DFT results

| Compound | Space group | System | Functional | Remark | Calculated band gap [eV] | measured |
|---|---|---|---|---|---|---|
| Ca$_{6}$CuPdGa$_{6}$Sn$_{4}$ | P$\bar{6}$2m | - | optB88-vdW | - | 0.00 | - |
| LaAg$_{3}$Al | I4mm | (100) surface, 6.4 Å film | PBEsol | - | 0.00 | - |
| AlGaSSe2 | Cc | - | HSE06 | - | 2.85 | - |
| Y6CSe5 | C2/m | (010) surface, 11.9 Å film | r2SCAN | - | 0.00 | - |
| Mg$_{3}$Y$_{3}$Zn$_{2}$Al | - | (10$\bar{1}$0)-oriented film, about 13 Å thick (on the ordered crystal's own axes), with La for the outermost Y | HSE06 | - | 0.00 | - |
| GaAl$_{5}$ | P$\bar{6}$m2 | (11$\bar{2}$0) surface, 7.1 Å film | PBEsol | - | 0.00 | - |
| Cs$_{2}$RbKCd$_{4}$Sb$_{2}$As$_{2}$ | P1 | - | PBEsol | - | 0.00 | - |
| germanium oxide | C2/m | (001) surface, 19.6 Å film | HSE06 | - | 4.47 | bulk GeO2 (rutile, P42/mnm): band gap 4.6 eV (single crystal, spectroscopic ellipsometry) |
| SrLaCuS$_{3}$ | Cmcm | - | GW (G0W0@r²SCAN) | - | 2.19 | SrLaCuS3 (alloy, Pnma): band gap 1.86 eV (diffuse reflectance) |
| Cu$_{2}$SnP$_{2}$ | P$\bar{3}$m1 | - | HSE06 | - | 0.00 | - |
| Mn$_{2}$FeCo | - | (11$\bar{2}$0)-oriented film, about 7 Å thick, with Ni for the outermost Mn | HSEsol | - | 0.00 | - |
| Rb3OI | P63/mmc | (11-20) surface, 15.4 Å film | r²SCAN+D4 | - | 0.89 | - |
| SnPtO$_{4}$ | Cmmm | (010) surface, 6.6 Å film | HISS+SOC | - | 1.89 | - |
| NiCo2Ge2 | P-6m2 | (11-20) surface, 5.8 Å film | HSE06 | not the ground state | 0.00 | - |
| Ga4Te2SeS | Pm | - | HSE12 | - | 1.46 | - |
| NaCd$_{2}$InS$_{4}$ | I$\bar{4}$2m | - | HSE06 | - | 2.52 | - |
| Cs$_{2}$AgRhF$_{6}$ | Fm$\bar{3}$m | - | PBEsol | - | 1.21 | - |
| IrAlF$_{6}$ | R$\bar{3}$ | (10$\bar{1}$0) surface, 7.1 Å film | HISS | - | 3.42 | - |
| Na$_{5}$GaGe$_{2}$ | P2$_{1}$/m | (001) surface, 8.1 Å film | HSE06 | - | 0.58 | - |
| YScSe$_{2}$ | P$\bar{3}$m1 | (10$\bar{1}$0) surface, 9.9 Å film | LDA | - | 0.00 | - |
| Co6Al3Ga5 | Pm | - | HSE06 | - | 0.00 | - |
| L12 AgCu3 | Pm-3m | - | PBEsol | - | 0.00 | - |
| RbY$_{2}$TlS$_{4}$ | P$\bar{6}$m2 | (11$\bar{2}$0) surface, 8.0 Å film | PBEsol | - | 2.24 | - |
| BSi$_{2}$P | I$\bar{4}$2d | (110) surface, 5.3 Å film | vdW-DF3-opt2 | - | 0.00 | - |
| La$_{4}$Ag$_{3}$Cu | P4/mmm | (110) surface, 13.1 Å film | HSE03 | - | 0.00 | - |
| Rb4Li4SeSTe2 | I4mm | - | mTASK | - | 5.49 | - |
| CaTaIr | P4/nmm | (100) surface, 11.1 Å film | r2SCAN | - | 0.00 | - |
| Ba2Ta2O7 | C2/m | - | HSE06 | - | 5.73 | - |
| Sc6Zn4CdSi | Cmmm | - | r²SCAN+D3(BJ) | - | 0.00 | - |
| Zr$_{3}$TaSe$_{8}$ | R$\bar{3}$m | 2D slab, 2 layers | mBEEF | - | 0.00 | - |
| HfZr$_{3}$Sb$_{2}$P$_{2}$ | P3m1 | (11$\bar{2}$0) surface, 9.5 Å film | HSE06 | - | 0.00 | - |
| Ca$_{5}$Se$_{4}$Te | I4/m | (001) surface, 6.0 Å film | HSE06 | - | 3.30 | - |